Computed values

Crystal; Symmetry; Case; experiment; Method; Remark; Result
ZnCd2S2Se; P3m1; +2.25% biaxial strain in the (0001) plane, other dimensions held; -; DFT (LDA); -; mean electron effective mass 0.08 m_e
ZnCu2Zr3; Fd-3m; -; -; DFT-PBEsol; -; density of states within about 0.4 eV of the Fermi level 1.004 states/eV per atom
FeO; P42/mmc; -; FeO (Fm-3m): ordered moment 4.03 μB (for Fe, for the composition Fe₀.₉₉O, at 8 K, by neutron diffraction, on a powder); DFT-PBE; not the ground state; "density of states within about 0.2 eV of the Fermi level 0.898 states/eV per atom; spin polarisation near the Fermi level -65.89 %; largest spin moment on one atom 2.086 μB; energy relative to the rocksalt structure -40.52 meV/atom"
MnVPb3O8; R3m; -; -; DFT-PBEsol; -; net magnetic moment 0.15 μB/atom
AlAuCo; Pm; at 2.5 GPa; -; DFT-PBE; -; "density of states within about 0.4 eV of the Fermi level 0.880 states/eV per atom; spin polarisation near the Fermi level -52.60 %; largest spin moment on one atom 1.214 μB"
GeSi5; P31m; -; -; PET-OMat-S (machine-learned potential); -; formation energy 0.02 eV/atom
BaHI; P4/nmm; +2.25% shear strain between [100] and [001]; -; DFT (LDA); -; "lowest optical phonon at the zone centre (negative if imaginary) 64.69 cm⁻¹; mean electronic relative permittivity 5.020; long-wavelength refractive index (mean over directions) 2.241"
Na6SbBi; P-6m2; -; -; DFT-PBEsol; -; volume 29.6 Å³/atom